{"formula": "tetragonal Au3Pd4", "sg": "I4/mmm", "xc": "GGA-PBEsol", "calculated band gap [eV]": 0.00}
{"formula": "trigonal RhSeBr", "sg": "P3m1", "xc": "BEEF-vdW", "calculated band gap [eV]": 1.12}
{"formula": "hexagonal PtCo4In", "sg": "P-6m2", "xc": "OFR2", "calculated band gap [eV]": 0.00}
{"formula": "Be2Si", "sg": "Fm-3m", "xc": "LAK", "calculated band gap [eV]": 0.00}
{"formula": "cubic calcium hydride", "sg": "Fm-3m", "case": "-0.5% (001) biaxial strain", "xc": "r2SCAN0", "calculated band gap [eV]": 1.97}
{"formula": "tetragonal TaFe6Ga", "sg": "P4/mmm", "case": "uniaxial [001] strain of +3%, laterally clamped", "xc": "GGA-PBEsol", "calculated band gap [eV]": 0.00}
{"formula": "Nb3Au2", "sg": "I4/mmm", "case": "+0.5% biaxial strain in the (001) plane", "xc": "GGA-PBEsol", "calculated band gap [eV]": 0.00}
{"formula": "HfO", "sg": "P-62m", "case": "-3% uniaxial strain along [11-20]", "xc": "r²SCAN", "calculated band gap [eV]": 0.28}
{"formula": "orthorhombic Zn2SnGeAs4", "sg": "Aem2", "xc": "GGA-PBEsol", "calculated band gap [eV]": 0.00}
{"formula": "hexagonal CuCoS2", "sg": "P63/mmc", "xc": "HSE", "calculated band gap [eV]": 1.23}
{"formula": "Cu4P3Te4", "sg": "P-1", "xc": "HSE", "calculated band gap [eV]": 1.16}
{"formula": "rhombohedral Mg2ZrPbO6", "sg": "R3", "case": "+2% (0001) biaxial strain", "xc": "RS-DDH", "calculated band gap [eV]": 4.13}
{"formula": "wurtzite aluminum arsenide", "sg": "P63mc", "lab value": "AlAs (F-43m): band gap = 2.15 eV (300 K)", "xc": "GGA-PBEsol", "calculated band gap [eV]": 1.61}
{"formula": "NbTa3B4", "sg": "Pmm2", "xc": "GGA-PBEsol", "calculated band gap [eV]": 0.00}
{"formula": "orthorhombic titanium orthosilicate", "sg": "Cmmm", "xc": "DFT-LDA", "calculated band gap [eV]": 1.06}
{"formula": "monoclinic zirconium trisulfide", "sg": "P21/m", "case": "+2.25% shear, axes [001] and [010]", "lab value": "unstrained ZrS3 (P21/m): optical gap = 2.0 eV (rounded literature value)", "xc": "HSE06+D3", "calculated band gap [eV]": 1.98}
{"formula": "tetragonal Zr4Cu3", "sg": "I4/mmm", "case": "using the Ti4Cu3 cell parameters", "xc": "GGA-PBEsol", "calculated band gap [eV]": 0.00}
{"formula": "LiIrNiGa", "sg": "F-43m", "xc": "HSEsol", "calculated band gap [eV]": 0.00}
{"formula": "cubic BaSrZrTiO6", "sg": "F-43m", "case": "uniaxial strain ε = +3% along [001]", "xc": "HSE", "calculated band gap [eV]": 3.77}
{"formula": "rhombohedral KBe2BO3H2", "sg": "R32", "case": "using the KBe2BO3F2 cell parameters", "xc": "GGA-PBEsol", "calculated band gap [eV]": 4.55}
{"formula": "cubic Cu3BiTe4", "sg": "P-43m", "xc": "rev-vdW-DF2", "calculated band gap [eV]": 0.00}
{"formula": "C10H4Br2N4S4", "sg": "P21/c", "case": "at 4 GPa", "xc": "DD-RSH-CAM", "calculated band gap [eV]": 2.50}
{"formula": "tetragonal Pb3HgS4", "sg": "P4/mmm", "xc": "HSE", "calculated band gap [eV]": 0.00}
{"formula": "Ca2MgPt4Ge3", "sg": "P-4m2", "case": "-3% biaxial strain in the (110) plane", "xc": "HSE", "calculated band gap [eV]": 0.00}